Computed values

HSE06 run on orthorhombic Rb-Au-Sn compound Rb₃AuSn₄ (Pmmn) finished: theoretical band gap = 0.91 eV
r2SCAN run on KNO2 (P21/c) finished: theoretical band gap = 2.95 eV
r2SCAN run on ThCr2Si2-type KNi₂Se₂ (I4/mmm) finished: volume = 20.2 Å³ per atom; vs expt.: volume 20.49 Å³/atom (300 K, diffraction)
HSE06 run on trigonal barium zinc oxide (BaZnO₂) (P3₁21) finished: theoretical band gap = 3.97 eV
PBEsol run on trigonal Sr₃Al₃Ge₂SbO₁₄ (P321), temperature: 300 finished: lattice thermal conductivity in its best direction at 300 K by the Boltzmann equation in PBEsol = 2.53 W/(m K), mean lattice thermal conductivity with one isotope of each element at 300 K by the Boltzmann equation in PBEsol = 2.03 W/(m K), share of the heat-carrying phonons' scattering that is by four-phonon collisions at 300 K by the Boltzmann equation in PBEsol = 16.0 %, free path beyond which half of the heat is carried at 300 K by the Boltzmann equation in PBEsol = 8.8 nm, lattice thermal conductivity along a at 300 K by the Boltzmann equation in PBEsol = 1.76 W/(m K), lattice thermal conductivity along b at 300 K by the Boltzmann equation in PBEsol = 1.76 W/(m K)
r2SCAN run on AlTi4Se8 (F-43m), (210) surface finished: surface energy = 0.39 J/m²
r2SCAN run on rhombohedral sodium indium chloride (NaInCl₃) (R3) finished: formation energy = -1.58 eV per atom
r2SCAN run on rhombohedral scandium nickel silicide (Sc₂Ni₃Si) (R3̄m) finished: density = 5.97 g/cm³, energy above competing phases = 23 meV/atom, cohesive energy = 5.16 eV/atom, states at Fermi level = 0.48 per eV per atom
r2SCAN with independent particles and HSE06's gap run on Hg2WO4 (C2/c) finished: Abbe number = 11.5, spread of the onset of absorption between polarisations = 0.33 eV, electronic permittivity by independent particles = 5.42, limiting solar efficiency of a film 500 nm thick = 2.9 %, absorption coefficient at 589 nm = 0.00 per μm
r2SCAN+rVV10 run on tetragonal AgGaS₂ finished: density = 4.73 g/cm³, energy above competing phases = -61 meV/atom, cohesive energy = 3.71 eV/atom; vs expt.: density 4.72 g/cm³ (chalcopyrite, X-ray)
Boltzmann equation in the hybrid HSE06, with Si's mass set to 72.6 run on Ni₂SiO₄ spinel, temperature: 300, mass of: Si, mass: 72.6 finished: mean width of the phonons, as a share of their frequency, at 300 K by the Boltzmann equation in HSE06, with one element's mass changed = 1.06 %, share of the lattice thermal conductivity that is tunnelling between modes at 300 K by the Boltzmann equation in HSE06, with one element's mass changed = 2.28 %, share of the heat-carrying phonons' scattering that is by four-phonon collisions at 300 K by the Boltzmann equation in HSE06, with one element's mass changed = 3.3 %, free path beyond which half of the heat is carried at 300 K by the Boltzmann equation in HSE06, with one element's mass changed = 92.1 nm
r2SCAN+U run on Ti2WO6 (P-31m) finished: magnetic moment = 0.22 μB per atom
r2SCAN run on rhombohedral lanthanum praseodymium aluminum oxide (LaPr₃Al₄O₁₂) (R32) finished: volume = 10.8 Å³ per atom
r2SCAN run on ThAl4Si2 (Cmmm), (041) surface finished: work function = 3.83 eV
HSE06 run on triclinic AsTeSe₂ (P1) finished: theoretical band gap = 1.04 eV
strained cells' levels (r2SCAN, without spin-orbit coupling) run on Ag3AuTe2 (I4132) finished: holes' deformation potential = 2.8 eV
r2SCAN run on TaMnPd6 (P4/mmm), (001) surface finished: surface energy = 1.48 J/m²
r2SCAN+rVV10 run on monoclinic Cu₂MgSiSe₂S₂ (C2) finished: formation energy = -0.73 eV per atom
r2SCAN+rVV10 run on orthorhombic strontium zinc selenide (SrZnSe₂) (Pmn2₁), (010) surface plane finished: ionization energy = 3.48 eV
r2SCAN run on tetragonal barium tin oxide (Ba₃Sn₂O₇) (I4/mmm) finished: lattice thermal conductivity in its best direction at 300 K by the Boltzmann equation in r2SCAN = 6.26 W/(m K)
fully quasi-harmonic phonons in HSE06 (with r2SCAN's k-mesh correction) run on hexagonal barium rhodium boride (BaRh₆B₄) (P6/mmm) finished: mean linear thermal expansion at 300 K in the full quasi-harmonic approximation by HSE06 = 8.0 10⁻⁶/K
r2SCANh run on tetragonal Ag₂CdSiSe₄ (I4̄2m) finished: volume = 25.6 Å³ per atom
r2SCAN+U run on TiV2O7 (Pa-3) finished: theoretical band gap = 2.49 eV
HSE06, on the structure from r2SCAN+U run on Mg4VO5 (C2/m) finished: electronic permittivity = 3.37
r2SCAN run on tetragonal La-Cu-Al compound LaCuAl₆ (P4/mmm), (001) surface plane finished: surface energy = 1.10 J/m²
r2SCAN run on orthorhombic dysprosium zirconium sulfide (Dy₂ZrS₅) (Pnma) finished: formation energy = -2.19 eV per atom
r2SCAN+U run on trigonal LaCrTeO₆ (P3̄1c) finished: theoretical least direct gap = 3.32 eV
HSE06 run on Sm2Ti2O7 (Fd-3m) (remark: 4f levels left out) finished: theoretical band gap = 4.49 eV; vs expt.: band gap 3.5 eV
r2SCAN run on ZrSnO4 (Cmmm) finished: bulk modulus = 209 GPa
r2SCAN run on tetragonal Mn2B (I4/mcm) finished: bulk modulus = 218 GPa
r2SCAN+U run on trigonal manganese tantalum oxide (Mn₄Ta₂O₉) (P3̄c1), (101̄2) surface plane finished: surface energy = 0.94 J/m²
PBE0, of the electrons alone, at long wavelengths run on tetragonal ordered Sr₀.₈Ca₀.₂O (I4/m) finished: birefringence = 0.001, refractive index = 1.831